Simulation summary

| crystal | space group | system | experimental value | theory | result |
|---|---|---|---|---|---|
| SrAl2O4 | P63 | temperature: 300 | - | Boltzmann equation in the hybrid HSE06 | HSE06-BTE ⟨κ$_{l}$⟩ at room temperature 1.68 W/mK; lattice contribution to the thermal conductivity at room temperature, minimized over direction (Boltzmann equation, HSE06 hybrid functional) 1.47 W/mK; anisotropy factor κ$_{lat}$(max)/κ$_{lat}$(min) at room temperature from the BTE with the HSE06 hybrid functional 1.43; avg. phonon linewidth/frequency (300 K, BTE, HSE06) 3.24 %; wave-like tunneling fraction of κ$_{L}$ at room temperature from the Boltzmann transport equation with HSE06 46.85 % |
| HfSbTe | Immm | - | - | r²SCAN | crystallographic density D$_{x}$ 9.31 g cm⁻³; energy above the lowest-energy combination of other phases -2 meV atom⁻¹; atomisation energy per atom 4.46 eV per atom; density of states at the Fermi level 0.16 per eV per atom |
| (011) Ra$_{4}$Al$_{2}$O$_{7}$ surface | P2$_{1}$/c, no. 14 | - | - | r²SCAN | surface energy σ 0.79 J/m^2 |
| CuBeGaSe$_{3}$ | Cm, no. 8 | - | - | Boltzmann equation in r²SCAN+rVV10 | coherence fraction κ$_{C}$/(κ$_{P}$ + κ$_{C}$) at room temperature from r2SCAN BTE calculations 0.54 %; ratio of largest to smallest principal lattice thermal conductivity at room temperature from the phonon Boltzmann equation at the r²SCAN level 1.29; minimum principal component of κ$_{ph}$(300 K) from the BTE at the r²SCAN level 10.14 W/mK; r2SCAN Boltzmann-equation mean phonon linewidth relative to frequency at room temperature 1.12 %; r2SCAN BTE lattice thermal conductivity at room temperature, averaged over x, y and z 11.59 W/mK |
| (111) CaF2-type NiSi$_{2}$ surface | - | no spin | - | GGA-PBEsol | surface energy σ 1.23 J/m^2 |
| Co3C | Pnma | - | density = 8.07 g/cm³ (X-ray density) | r²SCAN | crystallographic density D$_{x}$ 8.69 g cm⁻³; energy above the lowest-energy combination of other phases 234 meV atom⁻¹; atomisation energy per atom 5.21 eV per atom; density of states at the Fermi level 0.82 per eV per atom |
| Ru$_{2}$Si | Pnma, no. 62 | - | density = 9.749 g/cm³ (X-ray) | r²SCAN | crystallographic density D$_{x}$ 9.81 g cm⁻³; energy above the lowest-energy combination of other phases 39 meV atom⁻¹; atomisation energy per atom 6.15 eV per atom; density of states at the Fermi level 0.73 per eV per atom |
| MgCr2S4 | Fd-3m | - | - | Boltzmann equation in r²SCAN | coherence fraction κ$_{C}$/(κ$_{P}$ + κ$_{C}$) at room temperature from r2SCAN BTE calculations 1.87 %; r2SCAN Boltzmann-equation mean phonon linewidth relative to frequency at room temperature 0.43 % |
| Ag2CdSiTeS3 | Cm | - | - | DD-RSH-CAM with spin-orbit coupling | offset of the lowest direct gap above the band gap calculated with DD-RSH-CAM 0.20 eV |
| alpha-Ti$_{3}$AlC$_{2}$ | - | - | - | rev-vdW-DF2 | net spin moment 0.00 μB per atom |
| MgHf$_{4}$O$_{9}$ | C2/m, no. 12 | - | - | HSE06 | calculated band gap E$_{g}$ 5.28 eV |
| FeCo$_{3}$Al$_{2}$ | P4/mmm, no. 123 | - | - | revTPSS | volume per atom 11.2 Å³/atom |
| Ba$_{2}$P$_{2}$Se$_{6}$ | P2$_{1}$/c, no. 14 | - | volume = 28.68 Å³/atom (diffraction) | r²SCAN | volume per atom 29.6 Å³/atom |
| Bi$_{2}$Ga$_{4}$O$_{9}$ | P2$_{1}$2$_{1}$2, no. 18 | temperature: 900, bands: hse06, carriers: electrons, doping: 19 | - | AMSET without the carriers' screening of phonons (r²SCAN's bands fitted to HSE06's, with spin-orbit coupling) | Seebeck coefficient calculated with AMSET at 900 K and an electron concentration of 10¹⁹ cm⁻³ -394 uV/K; maximum n-type power factor at 900 K (AMSET) 1.7 μW/(cm K²); (S²σ)_max along the best-performing axis (n-type, T = 900 K, AMSET) 3.3 μW/(cm K²); thermoelectric power factor (PF) anisotropy ratio, best/worst axis, with electron doping optimised for the best axis (AMSET, T = 900 K) 4.2; peak n-type ZT at 900 K with an assumed lattice thermal conductivity 0.14 |
| (101) ZnIn$_{2}$SnSb$_{4}$ surface | I$\bar{4}$2m, no. 121 | - | - | r²SCAN | surface energy σ 0.60 J/m^2 |
| Ni$_{5}$SbTe$_{2}$ | I4/mmm, no. 139 | - | - | r²SCAN | r2SCAN electron-phonon resistivity at room temperature in the lowest-resistivity direction 20.17 micro-ohm cm; maximum-to-minimum directional resistivity ratio from the r²SCAN functional 11.14; ρ$_{ph}$(77 K) from Ziman's formula with r2SCAN 5.22 micro-ohm cm; phonon-limited temperature coefficient of resistivity α (r2SCAN, 300 K) 0.354 % per K; Drude momentum relaxation time at room temperature calculated with r²SCAN 11.5 fs; r2SCAN plasma frequency 3.83 eV |
| Y4NiS3 | R-3m | - | - | LDA | bulk modulus B$_{0}$ 98 GPa |
| CuAl$_{2}$AsSe$_{2}$ | I$\bar{4}$m2, no. 119 | - | - | a fit to the RPA's screening (on r²SCAN's bands) | screening parameter 1.21 Å⁻¹ |
| (201) LiTiPd$_{6}$ surface | P4/mmm, no. 123 | - | - | r²SCAN | surface energy σ 1.51 J/m^2 |
| AlNb$_{3}$O$_{9}$ | Pmc2$_{1}$, no. 26 | - | - | r²SCAN | net spin moment 0.00 μB per atom |
| Ba$_{7}$In$_{3}$O$_{2}$ | Cmmm, no. 65 | - | - | r²SCAN+rVV10 | bulk modulus B$_{0}$ 35 GPa |
| Li2GeO3 | C2/c | - | Li2GeO3 (Cmc21): optical gap = 6.0 eV; Li2GeO3 (orthorhombic, Cmc21): density = 3.53 g/cm³ | HSE06 | calculated direct gap E$_{g}$^dir 6.74 eV; crystallographic density D$_{x}$ 4.45 g cm⁻³; energy above the lowest-energy combination of other phases 14 meV atom⁻¹ |
| La$_{2}$CoMnO$_{6}$ | C2/m, no. 12 | - | - | HSE06 | calculated direct gap E$_{g}$^dir 2.89 eV |
| RbSb | P2$_{1}$2$_{1}$2$_{1}$, no. 19 | temperature: 600, bands: hse06, doping: 19 | - | r²SCAN's bands fitted to HSE06's (with spin-orbit coupling) | bandgap of the input band structure (HSE06 with spin-orbit coupling, negative if the bands overlap) 1.04 eV |